Simulation summary

| compound | symmetry | case | experiment | functional | magnetic moment per atom [μB/atom] |
|---|---|---|---|---|---|
| Ti2MnFe | P4/mmm | +2.25% biaxial strain in the (001) plane | - | LDA (VWN) | 0.10 |
| full-Heusler Fe2MnSi | - | - | saturation moment per atom = 0.65 μB (magnetization) | GGA-PBE | 0.75 |
| La2RuAlO6 | P4/mmm | at 12 GPa | - | GGA-PBE | 0.04 |
| rhombohedral NiPd | R-3m | - | - | GGA-PBE | 0.51 |
| monoclinic FeO6Pt2V | C2/c | - | - | r²SCAN | 0.00 |
| monoclinic Ag5CoO8Si2 | C2 | - | - | r²SCAN | 0.25 |
| orthorhombic Co2CuNi | Pmm2 | -2.4% equibiaxial strain in (001) | - | r²SCAN | 1.06 |
| tetragonal La2Li2Mn3O10 | I4/mmm | - | - | r²SCAN | 0.53 |
| TiZr2Al | R-3m | - | - | revPBE | 0.00 |
| tetragonal As2FeK2O7 | P-42_1m | - | - | PBE+U | 0.00 |
| trigonal CoFe3Ni2 | P3m1 | - | - | BLYP | 1.48 |
| CoAl2O4 | Fd-3m | on the lattice of CoNi2O4 | - | HSE06 | 0.43 |